{"compound": "trigonal NaSrCuF6", "space_group": "P312, no. 149", "method": "WC", "largest local magnetic moment (spin contribution) [μB]": 1.114}
{"compound": "tetragonal Ta5NbRh2", "space_group": "P-4m2, no. 115", "system": "Ti substituting for Nb, site fraction 1/4", "method": "HISS", "density of states N(E) averaged over approximately EF ± 0.4 eV [states/eV per atom]": 0.375}
{"compound": "triclinic K3TcC4N4O2", "space_group": "P-1, no. 2", "system": "neutral K-site vacancy (6-fold site), vs. pure elements, 28 atoms/cell", "method": "r²SCAN", "defect formation enthalpy ΔHf [eV]": 5.51}
{"compound": "monoclinic magnesium metagermanate", "space_group": "P21/m, no. 11", "system": "two-dimensional (2D) nanosheet, 1-layer-thick film", "expt.": "bulk MgGeO3 (Pbca): optical gap = 5.68 eV (polycrystal, 295 K, diffuse reflectance)", "method": "mTASK", "computed band gap [eV]": 6.21}
{"compound": "cubic MgPd2Ga", "space_group": "Fm-3m, no. 225", "system": "(110) surface, 6.5 Å thick layer", "method": "r2SCAN-L", "remark": "doubtful: it includes the strain energy of another functional's geometry", "specific surface energy [J/m²]": 1.00}
{"compound": "tetragonal Ca2GaBi4", "space_group": "I4/mmm, no. 139", "system": "neutral Ca-site vacancy, 28-atom simulation cell", "method": "r2SCAN+SOC", "density of states N(E) averaged over approximately EF ± 0.4 eV [states/eV per atom]": 0.418}
{"compound": "tetragonal Zr3Mn2Zn", "space_group": "P4/mmm, no. 123", "method": "GAM", "density of states N(E) averaged over approximately EF ± 0.2 eV [states/eV per atom]": 1.140}
{"compound": "monoclinic FeIr4Co3", "space_group": "C2/m, no. 12", "system": "Ru substituting for Ir, site fraction 1/16", "method": "r²SCAN", "remark": "doubtful: the cells may be in different spin or electronic states, so their differences needn't come from the stated change", "net magnetic moment of the simulation cell (spin only) [μB]": 38.58}
{"compound": "trigonal Y4Ag4TeSe7", "space_group": "P3m1, no. 156", "method": "MACE-MPA-0 (machine-learned potential)", "arithmetic mean of the Voigt and Reuss shear moduli [GPa]": 14.09, "polycrystalline Young's modulus (Hill) [GPa]": 39.10, "highest zone-center phonon frequency of the computed cell [cm-1]": 182.1, "ν_VRH": 0.387, "isotropic aggregate VP [km/s]": 3.549, "transverse elastic wave velocity in the polycrystal [km/s]": 1.523}
{"compound": "tetragonal TaNiAl2", "space_group": "P4/mmm, no. 123", "method": "GGA-PBEsol", "formation energy per atom [eV per atom]": -0.46}
{"compound": "tetragonal Fe5Co3", "space_group": "P4/mmm, no. 123", "system": "neutral Fe antisite on the Co site (site 2 of 2), 32-atom simulation cell", "method": "r²SCAN", "density of states N(E) averaged over approximately EF ± 0.4 eV [states/eV per atom]": 0.351, "spin polarization P close to the Fermi level [%]": -24.56, "net magnetic moment of the simulation cell (spin only) [μB]": 77.37, "largest local magnetic moment (spin contribution) [μB]": 2.963}
{"compound": "Na2Ba2UO2S4", "space_group": "P-1", "method": "LDA+U", "computed largest spacing between adjacent energy levels near the Fermi level [eV]": 1.903, "computed occupied-unoccupied gap [eV]": 1.903}
{"compound": "monoclinic GaAlP2", "space_group": "C2/m, no. 12", "system": "(100) surface, 6.4 Å thick layer", "method": "GGA-PBEsol", "ionization potential [eV]": 5.67}
{"compound": "rhombohedral La2Pd6B", "space_group": "R-3m, no. 166", "method": "SevenNet-0 (machine-learned potential)", "remark": "doubtful: it relaxed to a cell whose proportions differ from the given one's by over 8%; without LO-TO splitting", "top zone-centre optical mode [cm-1]": 270}
{"compound": "cubic Bi2Pd", "space_group": "Fm-3m, no. 225", "system": "(110) surface, 9.5 Å thick layer", "method": "r²SCAN", "vacuum work function [eV]": 4.19}
{"compound": "orthorhombic Hf6Co4Si3Ge3", "space_group": "Amm2, no. 38", "method": "SevenNet-0 (machine-learned potential)", "arithmetic mean of the Voigt and Reuss shear moduli [GPa]": 44.30, "polycrystalline Young's modulus (Hill) [GPa]": 122.0, "highest zone-center phonon frequency of the computed cell [cm-1]": 380.2, "energy relative to the composition-weighted average of Hf3Co2Si3 and Hf3Co2Ge3 in their Cmcm forms [meV per atom]": -6.280, "ν_VRH": 0.377, "isotropic aggregate VP [km/s]": 4.583}
{"compound": "Sr5Ga9", "space_group": "C2/m", "system": "neutral Ga vacancy (3-fold site), 42-atom cell, Sr-rich", "method": "GGA-PBEsol", "defect formation enthalpy ΔHf [eV]": 0.95}
{"compound": "orthorhombic trinickel aluminide", "space_group": "Pmmn, no. 59", "system": "(100) surface, 4.0 Å thick layer", "method": "r²SCAN", "vacuum work function [eV]": 4.91}
{"compound": "super-Cmcm indium monoantimonide", "system": "Sn substituting for Sb (6-fold site), site fraction 1/12", "method": "HSEsol", "remark": "doubtful", "density of states N(E) averaged over approximately EF ± 0.4 eV [states/eV per atom]": 0.288}
{"compound": "triclinic Pt2Pd4GeSi2", "space_group": "P1, no. 1", "system": "neutral Pd antisite on the Pt site (3-fold site), vs. pure elements, 27 atoms/cell", "method": "r2SCAN-L", "remark": "doubtful: it includes the strain energy of another functional's geometry", "defect formation enthalpy ΔHf [eV]": -0.16}
{"compound": "CaMgPd", "space_group": "Pnma", "method": "r²SCAN", "formation energy per atom [eV per atom]": -0.61}
{"compound": "monoclinic In8SeS7", "space_group": "Pm, no. 6", "method": "r²SCAN", "lattice parameter a [Å]": 4.729, "b lattice parameter [Å]": 3.985, "c lattice constant [Å]": 21.41}
{"compound": "tetragonal YMn2Ge2", "space_group": "I4/mmm, no. 139", "system": "neutral Y-site vacancy, 25-atom simulation cell", "method": "r²SCAN", "average outward displacement of the defect's nearest neighbors [Å]": 0.001, "maximum host-atom displacement Δr_max [Å]": 0.034}
{"compound": "triclinic Hf2Zr2S5Te3", "space_group": "P1, no. 1", "system": "neutral Te-site vacancy (site 3 of 3), 24-atom simulation cell", "method": "rVV10", "remark": "doubtful: it relaxed to a cell whose proportions differ from the given one's by over 8%", "density of states N(E) averaged over approximately EF ± 0.4 eV [states/eV per atom]": 0.344}
{"compound": "rhombohedral Li2CaAg2P2", "space_group": "R-3m, no. 166", "system": "(11-20) surface, 10.6 Å thick layer", "method": "HSE", "remark": "doubtful: it includes the strain energy of another functional's geometry", "specific surface energy [J/m²]": 0.87}
{"compound": "orthorhombic sodium aluminum tetrafluoride", "space_group": "Cmcm, no. 63", "system": "(110) surface, 7.1 Å thick layer", "method": "r²SCAN", "average nearest-neighbor distance [Å]": 1.840, "geometric slab thickness excluding atomic radii [Å]": 6.390, "shortest interatomic distance [Å]": 1.725}
{"compound": "rhombohedral Ga7P3As3Sb", "space_group": "R3m, no. 160", "system": "In substituting for Ga (site 5 of 7), site fraction 1/21", "method": "HSE", "substitution energy [eV]": 0.23}
{"compound": "monoclinic strontium tetrafluoroberyllate", "space_group": "P21/c, no. 14", "system": "Ga substituting for Be, site fraction 1/8", "method": "HSE", "remark": "doubtful: two programs disagree under PBEsol", "largest local magnetic moment (spin contribution) [μB]": 0.172}
{"compound": "tetragonal PdNi7", "space_group": "P4/mmm, no. 123", "system": "Cu substituting for Ni (site 2 of 4), with 14.3% copper", "method": "SCAN+rVV10", "density of states N(E) averaged over approximately EF ± 0.4 eV [states/eV per atom]": 1.085, "spin polarization P close to the Fermi level [%]": -69.96, "net magnetic moment of the simulation cell (spin only) [μB]": 4.563, "largest local magnetic moment (spin contribution) [μB]": 0.840}
{"compound": "tetragonal Hf2WGa2", "space_group": "P4/mbm, no. 127", "system": "(100) surface, 10.3 Å thick layer", "method": "GGA-PBEsol", "density of states N(E) averaged over approximately EF ± 0.2 eV [states/eV per atom]": 0.915}
{"compound": "Ba2In3Bi2", "system": "(100) film, about 12 Å thick (on the ordered crystal's own axes)", "method": "BEEF-vdW", "density of states N(E) averaged over approximately EF ± 0.2 eV [states/eV per atom]": 0.566}
{"compound": "monoclinic Mo3Al8", "space_group": "C2/m, no. 12", "system": "(100) surface, 4.5 Å thick layer", "method": "r²SCAN", "vacuum work function [eV]": 4.04}